{"formula": "In2 O1 Y5", "sg": "No. 62", "xc": "DFT-r2SCAN", "V/N [Å³ per atom]": 25.5}
{"formula": "Br6 Cs3 Sb1", "sg": "No. 84", "xc": "r2SCAN+rVV10", "V/N [Å³ per atom]": 37.8}
{"formula": "Co2 O24 P6 Sb1 Ti3", "sg": "No. 1", "xc": "r2SCAN+U", "V/N [Å³ per atom]": 12.4}
{"formula": "Al6 Au1 Gd2 Si4", "sg": "No. 166", "xc": "DFT-r2SCAN", "V/N [Å³ per atom]": 19.8, "lab value": "volume = 19.58 Å³/atom (293 K, diffraction)"}
{"formula": "Nb3 S6 Si1", "sg": "No. 182", "xc": "DFT-r2SCAN", "V/N [Å³ per atom]": 18.2}
{"formula": "Bi1 Cl6 K1 Tl2", "sg": "No. 146", "xc": "r2SCAN+rVV10", "V/N [Å³ per atom]": 32.2}
{"formula": "Al1 Cr1 Pt2", "sg": "No. 123", "xc": "DFT-r2SCAN", "V/N [Å³ per atom]": 14.6}
{"formula": "Al6 Au1 Si4 Sr2", "sg": "No. 166", "xc": "DFT-r2SCAN", "V/N [Å³ per atom]": 21.6}
{"formula": "N6 U1 Y3 Zr2", "sg": "No. 12", "xc": "DFT-r2SCAN", "V/N [Å³ per atom]": 13.6}
{"formula": "Cr1 Fe1 O6 Y2", "sg": "No. 14", "xc": "r2SCAN+U", "V/N [Å³ per atom]": 11.1}
{"formula": "K1 Rh1 Se3 U1", "sg": "No. 63", "xc": "r2SCAN+rVV10", "V/N [Å³ per atom]": 24.9}
{"formula": "Sc4 Sn1", "sg": "No. 74", "xc": "DFT-r2SCAN", "V/N [Å³ per atom]": 23.1}
{"formula": "Ba2 Cu6 La2 O13 Sr2", "sg": "No. 42", "xc": "r2SCAN+U", "V/N [Å³ per atom]": 14.3}
{"formula": "Pb4Sn3WO13", "sg": "R3m", "xc": "DFT-r2SCAN", "V/N [Å³ per atom]": 14.3}
{"formula": "Al3 Fe1 Sn2 Y3", "sg": "No. 189", "xc": "DFT-r2SCAN", "V/N [Å³ per atom]": 21.7}
{"formula": "Cu4 Hf1 Ir1", "sg": "No. 216", "xc": "DFT-r2SCAN", "V/N [Å³ per atom]": 13.1}